First-principles data

M06-SX predicts that AgCuAl<sub>2</sub>O<sub>4</sub> (P-6m2, #187) (-3.6% biaxial strain in the (0001) plane) has a calculated direct gap E<sub>g</sub>,dir of 3.832 eV.

r2SCAN+D3(BJ) predicts that Ba4Cl3FAt4 (I-42m) has a calculated direct gap E<sub>g</sub>,dir of 3.811 eV.

GLLB-SC predicts that hexagonal BN (+4.5% shear strain between [11-20] and [1-100]) has a calculated direct gap E<sub>g</sub>,dir of 7.423 eV. Measurements on BN (hexagonal (layered), P63/mmc) find a smallest direct gap of 6.42 eV (film, 300 K, photocurrent excitation spectroscopy).

r²SCAN gives CsRbTeF6 (P3) (+0.5% biaxial strain in the (0001) plane) a calculated direct gap E<sub>g</sub>,dir of 5.299 eV.

HSE06 gives Sc<sub>4</sub>La<sub>3</sub>GaO<sub>12</sub> (P-1, #2) a calculated direct gap E<sub>g</sub>,dir of 4.785 eV.

HSE06 predicts that Pb2Sn2SSe3 (Pmm2) has a calculated direct gap E<sub>g</sub>,dir of 0.275 eV.

CAM-B3LYP gives SrGeSb2O8 (C2/m) a calculated direct gap E<sub>g</sub>,dir of 6.817 eV, a Hill shear modulus of 36.89 GPa, a VRH Young's modulus of 90.18 GPa, a ν<sub>VRH</sub> of 0.222, a longitudinal sound speed in the polycrystalline material of 4.532 km/s and a polycrystalline transverse sound velocity of 2.708 km/s.

evGW0@r2SCAN predicts that 2H-SiC (P6<sub>3</sub>mc, #186) (+2.4% uniaxial strain along [1-100]) has a calculated direct gap E<sub>g</sub>,dir of 5.045 eV. Measurements on unstrained SiC (3C, F-43m) find a smallest direct gap of 6.0 eV (298 K).

HSE06 predicts that Cs2HfCl4Br2 (C2/m) has a calculated direct gap E<sub>g</sub>,dir of 5.014 eV.

HSE06 gives NaGeO<sub>6</sub>I (P312, #149) (-3% biaxial strain in the (0001) plane, other dimensions held) a calculated direct gap E<sub>g</sub>,dir of 5.479 eV, a strain energy of 26.55 meV atom⁻¹ and an avg. in-plane stress (+ = tension) of -11.88 GPa.

B1WC gives BaScF<sub>5</sub> (P4/mmm, #123) a calculated direct gap E<sub>g</sub>,dir of 7.199 eV.

PBEsol gives Ca<sub>4</sub>AsTe<sub>2</sub>Cl (I4/mmm, #139) (on the lattice of Ca4SbTe2Cl) a calculated direct gap E<sub>g</sub>,dir of 1.421 eV.

r2SCAN+D3(BJ) predicts that Al<sub>4</sub>Se<sub>4</sub>BrClI<sub>2</sub> (P1, #1) (on the lattice of Al4Te4BrClI2) has a calculated direct gap E<sub>g</sub>,dir of 2.289 eV.

rVV10+SOC predicts that YGeTe<sub>3</sub> (P-31m, #162) has a calculated direct gap E<sub>g</sub>,dir of 0.635 eV.

RS-DDH predicts that ZrPbO<sub>4</sub> (Cmmm, #65) has a calculated direct gap E<sub>g</sub>,dir of 2.492 eV.

HSE06+D3 gives Au<sub>2</sub>Ga<sub>2</sub>Se<sub>3</sub>S (Pm, #6) a calculated direct gap E<sub>g</sub>,dir of 2.116 eV.